Simulation summary

compound, space group, system, functional, remark, result, measured
rhombohedral InSbTe₃, "R3m, rhombohedral", -, r2SCAN+rVV10, -, ΔEf -0.26 eV atom⁻¹, -
Mg2CoCr3S8, R-3m, -, r2SCAN meta-GGA, -, magnetization M 0.00 μB/atom, -
Ba4In6O13, Iba2, -, "r2SCAN, harmonic", -, "r2SCAN wavenumber of the lowest Γ-point optical phonon (negative when imaginary) 53 1/cm; r2SCAN wavenumber of the highest optical mode at Γ excluding the non-analytical term 730 1/cm; lowest wavenumber of the cell-doubling phonons calculated with r2SCAN (negative if imaginary) 35 1/cm; frequency of the leading phonon instability in r²SCAN (negative, 0 if no mode is unstable) 0 1/cm; upper limit of the r2SCAN phonon spectrum 731 1/cm; first moment of the normalized r2SCAN phonon density of states 265 1/cm", -
Li4ZrO4, Cmcm, -, r2SCAN meta-GGA, -, bulk elastic modulus 77 GPa, -
orthorhombic NbMnB₃, "Cmcm, orthorhombic", -, r2SCAN meta-GGA, -, mass density 6.66 g/cm3; energy relative to competing phases 3 meV atom⁻¹; E_coh 6.27 eV atom⁻¹; D(EF) 0.27 per eV per atom, -
Cd6GeO8, Fm-3m, -, r2SCAN meta-GGA, -, cell volume per atom 13.2 Å³/atom, -
trigonal ZrSe₂, "P-3m1, trigonal", -, phonons at Γ and the response to a field (r2SCAN+rVV10), -, "relative permittivity εr (static, AMSET input) 40.2; effective PO phonon energy ħω_PO 30 meV", -
orthorhombic Y₆CdTl₅, "Cmmm, orthorhombic", (112) surface, r2SCAN meta-GGA, -, specific surface energy 0.94 J/m^2, -
ErBiO3, Pnma, -, HSE06 hybrid DFT, 4f levels left out, computed energy band gap 3.96 eV, -
tetragonal DyMn₂Si₂, "I4/mmm, tetragonal", -, r2SCAN meta-GGA, -, mass density 6.94 g/cm3; energy relative to competing phases -55 meV atom⁻¹; D(EF) 0.38 per eV per atom, -
orthorhombic La₂Zn₅Ga₃, "Ibam, orthorhombic", -, r2SCAN meta-GGA, -, cell volume per atom 19.4 Å³/atom, -
cubic MgZr₃N, "Pm-3m, cubic", -, r2SCAN meta-GGA, -, shear modulus μ 70 GPa; Young's modulus 179 GPa, -
GeV2O7, Pa-3, -, r2SCAN meta-GGA, -, bulk elastic modulus 62 GPa, -
monoclinic OsAsP, "P2/m, monoclinic", -, "an optimally tuned hybrid (PBE-based, with a spin-orbit correction)", -, computed difference between the minimum direct gap and the fundamental gap with the optimally tuned hybrid functional 0.23 eV, -
rhombohedral Y₂Cu₂Se, "R-3m, rhombohedral", -, Boltzmann equation in the hybrid HSE06, -, "relative coherence contribution to the lattice thermal conductivity at 300 K (BTE, HSE06) 5.11 %; average fractional linewidth Γ/ω at T = 300 K from the HSE06 phonon BTE 2.10 %", -
tetragonal Mg₂Ga₅, "I4/mmm, tetragonal", -, r2SCAN meta-GGA, -, ρph(300 K) along the most conductive axis 13.74 micro-ohm cm, -
orthorhombic SrTi₂O₅, "Pmmn, orthorhombic", -, r2SCAN meta-GGA, -, "r2SCAN phonon thermal conductivity in the a direction at 300 K from Boltzmann transport theory 10.96 W/(m K); κph(300 K) parallel to b from the Peierls–Boltzmann equation at the r²SCAN level 6.08 W/(m K); lattice thermal conductivity κL in the c direction at 300 K from the phonon BTE with the r2SCAN functional 4.58 W/(m K); phonon MFP at 50% of cumulative κL at 300 K from the Boltzmann transport equation with r2SCAN 21.7 nm; average LTC at 300 K excluding isotope scattering, from r2SCAN Boltzmann transport calculations 7.25 W/(m K); 4-phonon to total scattering rate ratio for heat-carrying modes (phonon BTE, r2SCAN, 300 K) 4.9 %", -
orthorhombic TaZnAl, "Cmcm, orthorhombic", -, r2SCAN meta-GGA, -, cell volume per atom 14.9 Å³/atom, -
fcc Co, -, -, "Meep, on r2SCAN", -, dense-line contrast of the mask 95.6 %; mask-induced best-focus difference between two pitches 9.4 nm, -
orthorhombic Zr₃Fe₄Si₄, "Immm, orthorhombic", -, "r2SCAN, for the best-conducting or the mean polarisation", above a zero of ε1 at 0.33 eV that is too damped to count, energy of the lowest-lying plasmon mode for the most conducting or the mean polarization 18.92 eV, -
PbTe2, I4/mcm, (213) surface, r2SCAN meta-GGA, -, WF 4.79 eV, -
orthorhombic MnVO₄, "Cmcm, orthorhombic", temperature: 300, r2SCAN+U, without scattering by spins, "largest principal value of the r2SCAN+U BTE lattice thermal conductivity tensor at 300 K 7.10 W/(m K); r2SCAN+U BTE mean phonon thermal conductivity at 300 K neglecting phonon-isotope scattering 6.44 W/(m K); κL along a at 300 K (BTE, r2SCAN+U) 7.10 W/(m K); κ_lat,b (300 K, BTE, r²SCAN+U) 5.16 W/(m K); c-axis lattice thermal conductivity at 300 K from the Boltzmann transport equation with r2SCAN+U 7.04 W/(m K)", -
tetragonal CdZn₃S₄, "I-42m, tetragonal", -, HSE06+D3, -, computed direct band gap 3.04 eV; mass density 4.44 g/cm3; energy relative to competing phases 9 meV atom⁻¹, "Cd0.25Zn0.75S (alloy, P63mc): band gap 3.2 eV (film, optical absorption)"
hexagonal Ti₄AlC₃, "P6₃/mmc, hexagonal", -, r2SCAN meta-GGA, -, "λ⟨ω²⟩ (r2SCAN, with any SOC correction) 331 meV²; ω_log (r2SCAN, with any SOC correction) 37.3 meV", -